Simulation summary

tetragonal ordered Cs0.5Rb0.5CdSb0.25As0.75 (I4mm) by vdW-DF-cx (remark: doubtful: it includes the strain energy of another functional's geometry) -> energy of mixing from CsRbCd2Sb2 and CsRbCd2As2 in the P4mm structure 10.46 meV/atom
orthorhombic ordered BaSn0.5Ge0.5 (Amm2) by r2SCAN -> volume 37 Å³/atom
tetragonal ordered Cs1.5K0.5S (P-4m2), neutral potassium-site vacancy (VK), 24-atom simulation cell, with respect to the elemental phases by PBEsol -> formation energy 2.4 eV
CaTi2O4 (Cmcm), Mo substituting for Ti, 1 in 12 by r2SCAN -> substitution energy 3.4 eV
orthorhombic Cu1 La2 S5 Sb1 (Ima2) by HSEsol -> calculated widest gap near the Fermi level 2.351 eV, calculated gap between filled and empty levels 2.351 eV; vs measured: band gap = 2.06 eV
orthorhombic Pt2 Ta1 (Immm), neutral hydrogen at an interstitial site (H_i), calculated in a cell of 27 atoms by TM -> density of states within about 0.4 eV of the Fermi level 0.492 states/eV per atom
AuCu4Sn (F-43m), neutral Sn vacancy, 24-atom cell, from the pure elements by PET-OMat-S (machine-learned potential) -> formation energy 1.5 eV
BaAu3Si (R3) by PBEsol -> density of states within about 0.4 eV of the Fermi level 0.343 states/eV per atom
Ti6Ga2As (P-62m) by MACE-MPA-0 (machine-learned potential) -> formation energy -0.5 eV/atom
monoclinic Ag1 Pt3 Ta1 (Cm) by EAM (force field) -> volume 16 Å³/atom
monoclinic Co1 Mg4 (C2/c), iron-on-cobalt substitution (FeCo), substituted fraction x = 1/6 by HSE06 -> density of states within about 0.4 eV of the Fermi level 0.330 states/eV per atom, spin polarisation near the Fermi level -11.66 %, net spin moment of the cell 9.928 μB, largest spin moment on one atom 2.781 μB
hexagonal caesium hydride (P63/mmc), neutral cesium-site vacancy (VCs), supercell of 36 atoms, under cesium-rich conditions by SevenNet-l3i5 (machine-learned potential) -> formation energy 1.1 eV